Simulation summary

crystal & space group & case & observed & method & remark & result \\
\hline
AsBaGeRh2 & I4mm & -1.5% equibiaxial strain in (001) & - & MACE-MPA-0 (machine-learned potential) & - & frequency of the lowest Γ-point optical mode (negative values denote imaginary frequencies) 68.47 cm-1 \\
AlGaPt2Sr & I-4m2 & - & - & GGA-PBEsol & - & (ρλ)_ab 9.043 10⁻¹⁶ Ω m²; (ρλ)_c 19.71 10⁻¹⁶ Ω m²; νH 0.379; polycrystalline longitudinal sound velocity 3.784 km/s; polycrystalline shear wave velocity 1.670 km/s; ΘD (elastic) 208.2 K \\
BaCrF6 & R-3m & -1% equibiaxial strain in (0001) & - & MACE-MPA-0 (machine-learned potential) & - & frequency of the lowest Γ-point optical mode (negative values denote imaginary frequencies) 39.36 cm-1 \\
Hf2O8SnV & Cmm2 & - & - & LDA+U & - & maximum local spin moment 0.995 Bohr magnetons \\
BaLiN & P42/mmc & - & - & GGA-PBEsol & - & elastic stiffness coefficient c33 96.62 GPa; elastic stiffness coefficient c44 13.60 GPa; νH 0.329; polycrystalline longitudinal sound velocity 4.084 km/s; polycrystalline shear wave velocity 2.062 km/s; ΘD (elastic) 253.1 K \\
AuHfPd2 & Fmmm & - & - & r2SCAN meta-GGA & - & mean density of states in a window of roughly ±0.4 eV centred on EF 0.288 states/eV per atom \\
ScZr & Pmma & (1+1) SL & - & HSE06 hybrid DFT & - & cell volume per atom 24 A^3/atom \\
Br4C6O6Ru2 & C2/m & at p = 1 GPa & - & r²SCAN+D3(BJ) & - & lattice parameter a 10.32 Å; cell length b 7.243 Å; c-axis lattice parameter 9.099 Å; mass density 3.525 g/cc; nearest-neighbor distance averaged over all atoms 1.537 Å; shortest Ru–neighbor distance in the first coordination shell 1.875 Å \\
ordered Hg0.25Zn0.75Se0.5Te0.5 & R3m & - & - & GGA-PBEsol & - & incompressibility 52 GPa \\
ordered FrMnBr0.5Cl2.5 & Amm2 & +0.8% uniaxial strain parallel to [100] & - & AM05+U & not the ground state & maximum local spin moment 4.611 Bohr magnetons \\
MoPt2 & Immm & -1.5% uniaxial strain parallel to [100] & - & r²SCAN+rVV10 & - & mean density of states in a window of roughly ±0.2 eV centred on EF 0.592 states/eV per atom; Fermi velocity averaged over the Fermi surface 5.464 10⁵ m/s \\
Fe2Pt3Ni & C2/m & - & - & GGA-PBEsol & - & ΔHf -0.2 eV/atom \\
GeSi4C4Sn & I-4 & +1.5% uniaxial strain along [001], other dimensions held & - & HSE06 hybrid DFT & - & calculated lowest direct band-gap energy E_dir 1.811 eV \\
α-As2Te3 & C2/m & - & volume = 28.47 Å³/atom (diffraction) & r²SCAN+D3(BJ) & - & cell volume per atom 29 A^3/atom \\
Ba2SrSeO6 & Fm-3m & - & - & SCAN+rVV10 & - & ΔHf -2.5 eV/atom \\
ordered Sn0.5Si0.5O2 & Cmmm & - & - & r2SCAN meta-GGA & - & cell volume per atom 10 A^3/atom \\
ordered CsBaAs0.5Sb0.5 & P4mm & - & - & HSE12 & - & calculated bandgap 1.7 eV \\
Ga2InSi3Sr6 & C2 & - & - & r2SCAN meta-GGA & - & mean separation ⟨d⟩ between indium and its 2 closest neighbors 2.738 Å; mean separation ⟨d⟩ between gallium and its 2 closest neighbors 2.584 Å \\
indium sesquioxide (In2O3) & P63/mmc & at p = 4 GPa & In2O3 (Ia-3): highest zone-centre phonon = 636 cm⁻¹ (at 10 K, by Raman spectroscopy, on a single crystal) & BLYP & without LO-TO splitting & maximum zone-center phonon frequency (no LO-TO splitting) 564 cm-1 \\
InAl3Sb4 & P3m1 & +2% biaxial strain in the (11-20) plane & - & GGA-PBEsol & without LO-TO splitting & maximum zone-center phonon frequency (no LO-TO splitting) 308 cm-1 \\
ordered In0.5Al0.5P & I-42d & -1.5% equibiaxial strain in (001) & - & HSE06 hybrid DFT & - & cell volume per atom 23 A^3/atom \\
ordered LiSe0.75S0.25 & P3m1 & - & - & HSE06 hybrid DFT & - & calculated lowest direct band-gap energy E_dir 1.326 eV \\
LaSeO & Cmce & - & - & GGA-PBEsol & - & cell volume per atom 20 A^3/atom \\
B1 calcium selenide & - & - & bulk modulus = 49 GPa (NaCl type, mean cation polyhedral modulus, equals crystal's by symmetry) & PET-OMAD-S (machine-learned potential) & - & incompressibility 48 GPa \\